First-principles data

- tetragonal Ca$_4$Sb$_5$ (space group I4/mmm): PBEsol V/N 28.7 Å^3/atom
- hexagonal TbBeP (space group P6$_3$/mmc), (20$\bar{2}$3) surface plane: r2SCAN surface energy σ 1.50 J m-2
- PdRuIr2Te8 (space group P-1): r2SCAN+rVV10 bulk modulus B 112 GPa
- tetragonal TiCrFe$_2$Sb$_2$ (space group I$\bar{4}$2d): PBEsol density ρ 7.97 g/cc, energy relative to competing phases 57 meV per atom, electronic density of states at the Fermi level N(E$_F$) 0.07 per eV per atom
- monoclinic vanadium tetrafluoride (space group P2$_1$/c): HSE06 calculated direct band gap 4.04 eV
- tetragonal zirconium oxide (space group P4$_2$/nmc), (201) surface plane: r2SCAN surface energy σ 1.34 J m-2 [observed: ZrO2 (tetragonal, P42/nmc): mean surface energy 0.9 J/m² (powder, nanostructure, surface enthalpy, nanocrystalline, area from XRD crystallite size, oxide melt solution calorimetry)]
- pure-silica chabazite (SiO2) (space group R-3m), interstitial Cu: the study of a defect (r2SCAN, against HSE06's band edges) defect formation energy E$_f$ (E$_F$ at midgap, most favorable chemical potentials) 2.19 eV, formation energy of interstitial Cu at mid-gap, referenced to elemental Cu 2.19 eV
- Mn3TiN4 (space group I-42m): r2SCAN E$_{form}$ -0.82 eV atom⁻¹
- monoclinic Pd$_5$AgAu$_3$In (space group C2/m): r2SCAN density ρ 13.68 g/cc, energy relative to competing phases 45 meV per atom, atomization energy per atom 3.84 eV atom⁻¹, electronic density of states at the Fermi level N(E$_F$) 0.37 per eV per atom
- Rh2In3Sb (space group Fmm2), (001) surface, sites: 2: the study of adsorption in the RPA (on RPBE's orbitals and structures) RPA energy of atop CO relative to its most stable non-atop site -0.19 eV
- orthorhombic CsRbCd$_2$Cl$_6$ (space group Pmn2$_1$), (001) surface plane: r2SCAN+rVV10 surface energy σ 0.36 J m-2
- tetragonal ZnH$_4$As$_2$O$_8$ (space group I$\bar{4}$2d): GW (G₀W₀@r2SCAN) calculated bandgap energy 7.22 eV
- orthorhombic aluminium tantalate (space group Cmmm): r2SCAN E$_{ST}$ (electron) 0.50 eV, energy of the self-trapped electron level below the conduction band edge 1.57 eV
- VFePt2 (space group P4/mmm): r2SCAN E$_{form}$ -0.49 eV atom⁻¹
- GeSiB5 (space group C2): a fit to the RPA's screening (on r2SCAN's bands) range-separation parameter 1.37 Å⁻¹
- orthorhombic NaWO$_3$ (space group Cmcm): r2SCAN V/N 11.8 Å^3/atom [observed: NaWO3 (Pm-3m): volume 11.41 Å³/atom (diffraction)]